Computed values

With DFT (r2SCAN), we obtain for tetragonal FeGa3 (P4_2/mnm) a lattice parameter a of 6.186 Å, a c-axis lattice parameter of 6.489 Å, a density ρ of 7.089 g/cm3, a mean nearest-neighbour (NN) spacing of 2.352 Å, a smallest first-neighbour distance of gallium of 2.333 Å and a largest Ga–ligand distance in the first coordination shell of 2.467 Å. In the lab, it shows a = 6.263, c = 6.556 Å (tP16).

Calculations on triclinic C2H5NO2 (P1) (under an applied pressure of 4 GPa) with rVV10 yield a lattice parameter a of 3.647 Å, a b of 4.380 Å, a c-axis lattice parameter of 4.781 Å, a density ρ of 1.815 g/cm3 and a mean nearest-neighbour (NN) spacing of 1.131 Å.

With DFT (r2SCAN), we obtain for AgInSeTe (R3m) (+1.2% biaxial strain in the (0001) plane) a lattice parameter a of 4.537 Å, a c-axis lattice parameter of 21.34 Å, a density ρ of 5.622 g/cm3, a mean nearest-neighbour (NN) spacing of 2.729 Å, a smallest first-neighbour distance of tellurium of 2.702 Å and a largest Te–ligand distance in the first coordination shell of 2.746 Å.

With DFT (r2SCAN), we obtain for Ir21B6Sn2 (Fm-3m) a lattice parameter a of 11.50 Å, a density ρ of 18.97 g/cm3, a mean nearest-neighbour (NN) spacing of 2.321 Å, a smallest first-neighbour distance of iridium of 2.254 Å and a largest Ir–ligand distance in the first coordination shell of 2.709 Å.

Calculations on cubic AlNiRu2 (Fm-3m) with DFT (r2SCAN) yield a lattice parameter a of 5.883 Å, a density ρ of 9.391 g/cm3, a mean nearest-neighbour (NN) spacing of 2.547 Å, a smallest first-neighbour distance of nickel of 2.547 Å and a largest Ni–ligand distance in the first coordination shell of 2.547 Å.

With DFT (r2SCAN), we obtain for tetragonal PPt5Zn (P4/mmm) (under an applied pressure of 2.5 GPa) a lattice parameter a of 3.878 Å, a c-axis lattice parameter of 6.922 Å, a density ρ of 17.09 g/cm3, a mean nearest-neighbour (NN) spacing of 2.512 Å, a smallest first-neighbour distance of platinum of 2.421 Å and a largest Pt–ligand distance in the first coordination shell of 2.795 Å.

With r2SCAN+D3(BJ), we obtain for triclinic C8H6O4 (P-1) (under an applied pressure of 2 GPa) a lattice parameter a of 6.361 Å, a b of 6.850 Å, a c-axis lattice parameter of 7.857 Å, a density ρ of 1.835 g/cm3, a mean nearest-neighbour (NN) spacing of 1.171 Å and a smallest first-neighbour distance of carbon of 1.075 Å.

Calculations on trigonal BaSi2 (P-3m1) (-1.5% biaxial strain parallel to (11-20)) with DFT (r2SCAN) yield a lattice parameter a of 4.016 Å, a c-axis lattice parameter of 5.295 Å, a density ρ of 4.296 g/cm3, a mean nearest-neighbour (NN) spacing of 2.693 Å, a smallest first-neighbour distance of barium of 3.268 Å and a largest Ba–ligand distance in the first coordination shell of 3.302 Å. Experiment gives BaSi2 (high-pressure form, EuGe2 type, P-3m1) a density of 4.26 g/cm³. Experiment gives unstrained BaSi2 (P-3m1) a = 4.065, c = 5.347 Å (polycrystal, powder XRD).

With r2SCAN+rVV10, we obtain for monoclinic BrPdS (C2/m) (-1.5% biaxial strain parallel to (001)) a lattice parameter a of 12.72 Å, a b of 3.385 Å, a c-axis lattice parameter of 7.088 Å, a density ρ of 5.375 g/cm3, a mean nearest-neighbour (NN) spacing of 2.290 Å and a smallest first-neighbour distance of bromine of 2.502 Å.

With DFT (r2SCAN), we obtain for Ga7P2As2Sb3 (R3m) a lattice parameter a of 4.110 Å, a c-axis lattice parameter of 70.59 Å, a density ρ of 5.139 g/cm3 and a mean nearest-neighbour (NN) spacing of 2.465 Å.

With DFT-PBEsol, we obtain for monoclinic Fe10Si (C2/m) (FM ordering) a lattice parameter a of 11.48 Å, a b of 3.934 Å, a c-axis lattice parameter of 6.079 Å, a density ρ of 8.221 g/cm3, a mean nearest-neighbour (NN) spacing of 2.393 Å and a β (conventional cell) of 120.3 degrees.

With HSE06+D3, we obtain for monoclinic Mo2S2SeTe5W2 (Cm) (-1.5% biaxial strain parallel to (001)) a lattice parameter a of 11.46 Å, a b of 6.632 Å, a c-axis lattice parameter of 8.188 Å, a density ρ of 8.220 g/cm3, a mean nearest-neighbour (NN) spacing of 2.520 Å and a smallest first-neighbour distance of tungsten of 2.390 Å.

Calculations on SrCF (C2/m) with hybrid DFT (HSE06) yield a lattice parameter a of 7.225 Å, a b of 4.111 Å, a c-axis lattice parameter of 7.248 Å, a density ρ of 3.676 g/cm3, a mean nearest-neighbour (NN) spacing of 2.086 Å and a β (conventional cell) of 95.40 degrees.

With DFT (r2SCAN), we obtain for tetragonal GeNiPd (P4/nmm) a lattice parameter a of 3.610 Å, a c-axis lattice parameter of 6.214 Å, a density ρ of 9.752 g/cm3 and a mean nearest-neighbour (NN) spacing of 2.391 Å. Measurements on it find a = 3.595, c = 6.272 Å (PbFCl type, X-ray diffraction) and a density of 9.74 g/cm³ (PbFCl type, X-ray density, X-ray diffraction).

Calculations on SnGe3S2TeSe (Cm) with DFT-PBEsol yield a lattice parameter a of 26.87 Å, a b of 3.969 Å, a c-axis lattice parameter of 6.843 Å, a density ρ of 5.551 g/cm3, a mean nearest-neighbour (NN) spacing of 2.668 Å and a β (conventional cell) of 95.16 degrees.

Calculations on trigonal Cd2Mg4S5Se (P3m1) with hybrid DFT (HSE06) yield a lattice parameter a of 4.089 Å, a c-axis lattice parameter of 20.01 Å, a density ρ of 3.217 g/cm3, a mean nearest-neighbour (NN) spacing of 2.485 Å, a smallest first-neighbour distance of selenium of 2.573 Å and a largest Se–ligand distance in the first coordination shell of 2.600 Å.

Calculations on monoclinic C3H9ClSi (P2_1/m) with HSE06+D3 yield a lattice parameter a of 6.270 Å, a b of 7.626 Å, a c-axis lattice parameter of 6.554 Å, a density ρ of 1.152 g/cm3, a mean nearest-neighbour (NN) spacing of 1.218 Å and a β (conventional cell) of 91.43 degrees. In the lab, it shows a = 6.292, b = 7.735, c = 6.745 Å (single crystal, 157 K, single-crystal X-ray diffraction, on the paper's own axes).

With DFT (r2SCAN), we obtain for PdZnO2 (R-3m) a lattice parameter a of 2.970 Å, a c-axis lattice parameter of 18.14 Å, a density ρ of 7.327 g/cm3, a mean nearest-neighbour (NN) spacing of 1.954 Å, a smallest first-neighbour distance of oxygen of 1.927 Å and a largest O–ligand distance in the first coordination shell of 2.035 Å.

Calculations on Cu2HgSiS2TeSe (P1) (-1.5% biaxial strain in the (001) plane) with hybrid DFT (HSE06) yield a lattice parameter a of 5.632 Å, a b of 5.640 Å, a c-axis lattice parameter of 6.768 Å, a density ρ of 5.891 g/cm3, a mean nearest-neighbour (NN) spacing of 2.306 Å and a smallest first-neighbour distance of tellurium of 2.501 Å.

With DFT (r2SCAN), we obtain for Cu6V2S4TeSe3 (Cm) (+0.5% biaxial strain in the (001) plane) a lattice parameter a of 13.38 Å, a b of 8.014 Å, a c-axis lattice parameter of 7.644 Å, a density ρ of 4.790 g/cm3, a mean nearest-neighbour (NN) spacing of 2.280 Å and a smallest first-neighbour distance of selenium of 2.338 Å.

Calculations on triclinic C8H26Al2N4 (P-1) (under an applied pressure of 3 GPa) with r2SCAN+D3(BJ) yield a lattice parameter a of 5.688 Å, a b of 6.426 Å, a c-axis lattice parameter of 8.193 Å, a density ρ of 1.389 g/cm3, a mean nearest-neighbour (NN) spacing of 1.176 Å and a smallest first-neighbour distance of aluminum of 1.575 Å.

Calculations on Mg3IrO6 (R-3) with DFT (r2SCAN) yield a lattice parameter a of 8.577 Å, a c-axis lattice parameter of 10.14 Å, a density ρ of 5.571 g/cm3 and a mean nearest-neighbour (NN) spacing of 1.958 Å.

With DFT (r2SCAN), we obtain for hexagonal Ge2NbZr (P-6m2) (under an applied pressure of 5 GPa) a lattice parameter a of 3.929 Å, a c-axis lattice parameter of 5.540 Å, a density ρ of 7.384 g/cm3, a mean nearest-neighbour (NN) spacing of 2.638 Å and a mean distance d_avg of the 8 nearest atoms from the Ge site of 2.687 Å.

With hybrid DFT (HSE06), we obtain for orthorhombic HfMoO8TiZr (P222) ([010] axis strained uniaxially by +0.8%) a lattice parameter a of 4.914 Å, a b of 5.099 Å, a c-axis lattice parameter of 5.054 Å, a density ρ of 7.101 g/cm3, a mean nearest-neighbour (NN) spacing of 1.954 Å and a smallest first-neighbour distance of oxygen of 1.865 Å.

Calculations on MgTaVO6 (Cm) with hybrid DFT (HSE06) yield a lattice parameter a of 9.517 Å, a b of 3.645 Å, a c-axis lattice parameter of 6.661 Å, a density ρ of 5.549 g/cm3, a mean nearest-neighbour (NN) spacing of 1.805 Å and a β (conventional cell) of 114.2 degrees.

With hybrid DFT (HSE06), we obtain for θ-Al2O3 (C2/m) a lattice parameter a of 11.80 Å, a b of 2.910 Å, a c-axis lattice parameter of 5.616 Å, a density ρ of 3.621 g/cm3, a mean nearest-neighbour (NN) spacing of 1.785 Å and a β (conventional cell) of 104.1 degrees. Experiment gives Al2O3 (C2/m) a = 11.854, b = 2.904, c = 5.622 Å (neutron powder diffraction, on the paper's own axes) and a density of 3.56 g/cm³ (θ, monoclinic).

With DFT (r2SCAN), we obtain for cubic GeNi (P2_13) a lattice parameter a of 4.671 Å, a density ρ of 8.561 g/cm3, a mean nearest-neighbour (NN) spacing of 2.428 Å, a smallest first-neighbour distance of nickel of 2.428 Å and a largest Ni–ligand distance in the first coordination shell of 2.869 Å.

With DFT (r2SCAN), we obtain for hexagonal AlRu3SnY (P6_3/mmc) a lattice parameter a of 5.582 Å, a c-axis lattice parameter of 8.073 Å, a density ρ of 8.198 g/cm3, a mean nearest-neighbour (NN) spacing of 2.689 Å, a smallest first-neighbour distance of yttrium of 3.223 Å and a largest Y–ligand distance in the first coordination shell of 3.444 Å.

Calculations on orthorhombic AgInSTe (I2_12_12_1) ([100] axis strained uniaxially by +1%) with DFT (r2SCAN) yield a lattice parameter a of 6.143 Å, a b of 6.298 Å, a c-axis lattice parameter of 11.99 Å, a density ρ of 5.476 g/cm3, a mean nearest-neighbour (NN) spacing of 2.602 Å and a smallest first-neighbour distance of tellurium of 2.777 Å.

With DFT (r2SCAN), we obtain for monoclinic C2N3Ti8 (C2/m) (under an applied pressure of 12 GPa) a lattice parameter a of 10.31 Å, a b of 5.943 Å, a c-axis lattice parameter of 5.074 Å, a density ρ of 5.100 g/cm3, a mean nearest-neighbour (NN) spacing of 2.061 Å and a smallest first-neighbour distance of carbon of 2.071 Å.

Calculations on rhombohedral Al5AsGa2P6 (R3m) with hybrid DFT (HSE06) yield a lattice parameter a of 3.887 Å, a c-axis lattice parameter of 66.63 Å, a density ρ of 3.058 g/cm3, a mean nearest-neighbour (NN) spacing of 2.372 Å, a smallest first-neighbour distance of arsenic of 2.409 Å and a largest As–ligand distance in the first coordination shell of 2.451 Å.

Calculations on Sr2CrTaO6 (P4/mbm) (spins ferromagnetic) with DFT (r2SCAN) yield a lattice parameter a of 5.574 Å, a c-axis lattice parameter of 7.948 Å, a density ρ of 6.781 g/cm3 and a mean nearest-neighbour (NN) spacing of 2.096 Å.